First-principles data

NbMo3S8 [P-6m2], -1.5% uniaxial strain along [0001]
functional: PBE+D3(BJ)
lattice parameter a: 3.187 angstrom
length of lattice vector c: 23.61 angstrom
density: 5.093 g cm⁻³
average nearest-neighbour interatomic distance: 2.413 angstrom
shortest S nearest-neighbour distance: 2.404 angstrom
distance from sulfur to the furthest atom in its first coordination sphere: 2.440 angstrom

CuAlTi2O6 [R3], -2.25% biaxial strain in the (0001) plane
functional: GGA-PBEsol
remark: doubtful
εs: 26.1

WIn6O12 [R-3, No. 148]
functional: GGA-PBE
remark: doubtful: it includes the strain energy of another functional's geometry
formation enthalpy: -1.64 eV atom⁻¹

ZnHgOSe [P3m1, No. 156]
functional: MACE-MPA-0 (machine-learned potential)
average volume per atom: 19.2 Å3/atom

InYBa2Se5 [Cmc21, No. 36], +4.5% (001) biaxial strain
functional: PET-OMat-S (machine-learned potential)
average volume per atom: 32.6 Å3/atom
experiment: unstrained InYBa2Se5 (Cmc21): volume 29.37 Å³/atom (153 K, diffraction)

Al2LuYO6 [I-42m, No. 121], lattice parameters set to LaLuAl2O6 values
functional: GGA-PBEsol
hole effective mass mh* harmonically averaged over directions: 0.983 m_e

ordered Cd0.25Zn0.75Se [Pmm2, No. 25], +2.4% (100) biaxial strain
functional: GGA-PBE
distance from zinc to the furthest atom in its first coordination sphere: 2.548 angstrom
strain perpendicular to the (100) plane: -1.696 %

Bi8AuPd [C222, No. 21], uniaxial strain ∥ [010]: -2.25%
functional: GGA-PBEsol
density of states within about 0.2 eV of the Fermi energy: 0.569 states/eV per atom
strain energy Es: 2.498 meV/atom
uniaxial stress (+ tensile, − compressive): -1.108 GPa

WMoS3Se [P3m1], -1.5% biaxial strain in the (0001) plane
functional: GFN1-xTB (tight binding)
remark: doubtful: it relaxed to a cell whose proportions differ from the given one's by over 8%
strain energy Es: 5.189 meV/atom
average of the two in-plane principal stresses (tension taken as positive): -3.213 GPa

ZrSSe [C2/m, No. 12], lattice parameters set to SnSSe values
functional: PBE+D3(BJ)
lowest ω_opt(Γ) (< 0 if imaginary): 61.49 cm⁻¹

Fe21Mg2Ge6 [Fm-3m, No. 225]
functional: GGA-PBE
largest atomic spin magnetic moment: 3.040 μ_B

ordered Ge0.5Si0.5O2 [Cmmm, No. 65], +2% (100) biaxial strain
functional: RPBE
average volume per atom: 9.4 Å3/atom

MoW5 [Cmmm]
functional: SCAN
density of states within about 0.2 eV of the Fermi energy: 0.438 states/eV per atom

Mn5Ge3 [P63/mcm]
functional: GGA-PBE
average volume per atom: 13.7 Å3/atom

ordered Ge0.9Si0.1 [I-4m2, No. 119], -2.4% (001) biaxial strain
functional: r2SCAN meta-GGA
strain energy Es: 12.82 meV/atom
average of the two in-plane principal stresses (tension taken as positive): -3.774 GPa

MgS [P63mc]
functional: DFT-LDA
average volume per atom: 22.4 Å3/atom
experiment: MgS (Fm-3m): volume 17.61 Å³/atom (diffraction)

rocksalt RbI
functional: GLLB-SC
hole effective mass mh* harmonically averaged over directions: 1.411 m_e

GdK3P2O8 [P21/m, No. 11]
functional: PBE+U
largest atomic spin magnetic moment: 6.840 μ_B

NaK2Cl3 [P-3m1, No. 164], +1.2% (0001) biaxial strain
functional: GGA-PBE
remark: without LO-TO splitting
maximum zone-center phonon frequency (no LO-TO splitting): 192 cm⁻¹

ferroelectric orthorhombic ZrO2
functional: PBE0@PBE
calculated energy gap: 6.57 eV
experiment: ZrO2 (phase not stated): band gap 5.8 eV (gate oxide)

ordered In0.5Ga0.5N [P3m1, No. 156]
functional: PET-OMat-S (machine-learned potential)
remark: without LO-TO splitting
maximum zone-center phonon frequency (no LO-TO splitting): 621 cm⁻¹

SnZrBa2O6 [Fm-3m, No. 225]
functional: DFT-LDA
formation enthalpy: -3.16 eV atom⁻¹

CuPt-ordered In0.5Ga0.5P, +2% biaxial strain parallel to (0001), zero out-of-plane strain
functional: PET-OMAD-S (machine-learned potential)
strain energy Es: 9.174 meV/atom
average of the two in-plane principal stresses (tension taken as positive): 3.087 GPa

ordered Co2Hf0.5Zr0.5Si2 [Cmmm, No. 65], under +1.8% shear between [010] and [100]
functional: PW91
density of states within about 0.2 eV of the Fermi energy: 0.497 states/eV per atom

CaZnSeTe [R3m]
functional: vdW-DF-cx
average volume per atom: 31.5 Å3/atom

cubic HfPbO3
functional: r²SCAN+rVV10
formation enthalpy: -2.78 eV atom⁻¹

AlB5As6 [Amm2, No. 38]
functional: DFT-LDA
remark: doubtful: it includes the strain energy of another functional's geometry
formation enthalpy: 0.49 eV atom⁻¹

wurtzite GaP [P63mc]
functional: r2SCAN meta-GGA
lowest ω_opt(Γ) (< 0 if imaginary): 87.10 cm⁻¹

ordered Zr0.75Ti0.25O2 [I-42m, No. 121], +1.5% (001) biaxial strain
functional: GGA-PBE
remark: doubtful
effective mass of electrons: 1.53 m_e

KNbO3 [Amm2], -1% biaxial strain in the (100) plane
functional: GGA-PBEsol
strain energy Es: 2.325 meV/atom
average of the two in-plane principal stresses (tension taken as positive): -2.737 GPa

MoAl2 [I4/mmm]
functional: GGA-PBE
density of states within about 0.2 eV of the Fermi energy: 0.953 states/eV per atom
average Fermi velocity: 3.020 10⁵ m/s

PtRb2Si2 [P-3m1, No. 164]
functional: HSE06 hybrid DFT
remark: doubtful: the step to a band edge, which was taken from another method's bands, may not hold here
calculated minimum direct energy gap: 0.470 eV